DFT results

DFT (PBE) run on trigonal Al6P5As (P3m1), at 1 GPa finished: average electron effective mass = 0.33 m0
DFT (PBEsol) run on Ni3Si (Fm-3m) (remark: doubtful) finished: density of states within about 0.2 eV of the Fermi energy = 0.651 states/eV per atom
r2SCAN meta-GGA run on tetragonal GeWO5 (I4mm) finished: calculated minimum direct band gap = 2.410 eV
DFT (PBE) run on cubic CuSc (Pm-3m), on the lattice of ScAg finished: elastic stiffness coefficient c44 = 28.49 GPa, Poisson's ratio from the Hill-averaged bulk and shear moduli = 0.237, isotropic aggregate VP = 4.154 km/s, speed of sound (shear waves, polycrystal) = 2.440 km/s, Debye temperature (elastic) = 295.1 K
PW91 run on rhombohedral ZrHfPb2O6 (R3m) finished: calculated bandgap = 3.04 eV
GFN1-xTB (tight binding) run on GeSi2N4 (Pm), -1.5% uniaxial strain along [100] finished: average electron effective mass = 0.89 m0
MACE-MPA-0 (machine-learned potential) run on hexagonal ordered Pd2Si0.5Ge0.5 (P-6m2) finished: volume per atom = 14.9 Å³ per atom
DFT-LDA run on cubic Li2O (Fm-3m) finished: Hill shear modulus = 79.67 GPa, Hill Young's modulus EH = 186.5 GPa, elastic stiffness coefficient c11 = 229.4 GPa, elastic stiffness coefficient c12 = 26.63 GPa, elastic stiffness coefficient c44 = 67.78 GPa [observed: Young's modulus = 140 GPa (ceramic), C11 = 202 GPa (300 K, inelastic neutron scattering), C12 = 21.5 GPa (300 K, inelastic neutron scattering), C44 = 59 GPa (300 K, inelastic neutron scattering)]
optB88-vdW run on orthorhombic MnAs (Pnma) finished: density of states within about 0.2 eV of the Fermi energy = 0.620 states/eV per atom, spin polarisation in the vicinity of the Fermi level = -24.96 %, maximum spin magnetic moment on a single atom = 1.897 Bohr magnetons [observed: MnAs (NiAs type, P63/mmc): ordered moment = 3.5 μB (powder, for Mn, 130 K, magnetic form factor extrapolated to zero scattering vector, neutron diffraction)]
PET-OMat-S (machine-learned potential) run on face-centered cubic Ir finished: Hill shear modulus = 214.3 GPa, Hill Young's modulus EH = 529.8 GPa, elastic stiffness coefficient c11 = 558.2 GPa, elastic stiffness coefficient c12 = 222.5 GPa, elastic stiffness coefficient c44 = 252.3 GPa [observed: shear modulus = 210 GPa (fcc, 293 K), Young's modulus = 528 GPa (fcc), C11 = 580 GPa (single crystal, 300 K), C12 = 242 GPa (fcc, 298 K), C44 = 256 GPa (single crystal, 300 K)]
r2SCAN+D3(BJ) run on monoclinic SnGeO3 (C2/m) finished: shortest Sn–neighbor distance in the first coordination shell = 2.099 angstrom, longest Sn bond length in the first coordination shell = 2.136 angstrom
DFT (PBEsol) run on cubic IrPtSi (F-43m) finished: density of states within about 0.2 eV of the Fermi energy = 0.292 states/eV per atom, avg. Fermi velocity vF = 10.59 10⁵ m/s
DFT (PBEsol) run on monoclinic AlGaAg2O4 (C2/m) finished: shortest O–neighbor distance in the first coordination shell = 1.926 angstrom, longest O bond length in the first coordination shell = 1.999 angstrom
DFT (PBEsol) run on RuPt (P4/mmm), on the lattice of FeRu finished: density of states within about 0.2 eV of the Fermi energy = 0.956 states/eV per atom, avg. Fermi velocity vF = 6.673 10⁵ m/s
DFT (PBEsol) run on NaCu3O2 (R-3m) finished: minimum optical phonon frequency ω_min at the Γ point (imaginary modes negative) = 66.60 cm-1
vdW-DF-cx run on TlF, atomically thin sheet finished: average electron effective mass = 0.37 m0
DFT (PBEsol) run on α′-FeCo, +3% uniaxial strain along [111], other dimensions held finished: density of states within about 0.2 eV of the Fermi energy = 0.739 states/eV per atom, avg. Fermi velocity vF = 3.717 10⁵ m/s, spin polarisation in the vicinity of the Fermi level = -58.89 %, maximum spin magnetic moment on a single atom = 2.749 Bohr magnetons, E(ε) − E(0) = 11.22 meV/atom, longitudinal stress in uniaxial tension (+) or compression (−) = 10.97 GPa [observed: unstrained FeCo (Pm-3m): ordered moment = 2.9 μB (for Fe)]
DFT (PBEsol) run on L10 FeNi, +1.5% biaxial strain in the (100) plane finished: volume per atom = 11.0 Å³ per atom [observed: unstrained FeNi (P4/mmm): volume = 11.49 Å³/atom (diffraction)]
PET-OMAD-S+D3(BJ) (machine-learned potential) run on monoclinic Mo2W2S7Se (Pm) finished: bulk modulus B0 = 79 GPa
RPBE run on monoclinic Y2GeSiO7 (Cm), -1.5% uniaxial strain along [001], other dimensions held finished: calculated minimum direct band gap = 4.642 eV
MACE-MPA-0 (machine-learned potential) run on orthorhombic Mo2NbSi6 (C222) finished: minimum optical phonon frequency ω_min at the Γ point (imaginary modes negative) = 163.1 cm-1
GW (G0W0@PBE) run on trigonal BAl2AsSb2 (P3m1) finished: calculated minimum direct band gap = 0.571 eV
r2SCAN meta-GGA run on rhombohedral BiRbF4 (R-3m), on the lattice of KBiF4 (remark: without LO-TO splitting) finished: highest Γ-point phonon frequency = 458 cm-1
DFT-LDA run on tetragonal ScGaLa2O6 (P4/mmm) finished: minimum optical phonon frequency ω_min at the Γ point (imaginary modes negative) = -122.4 cm-1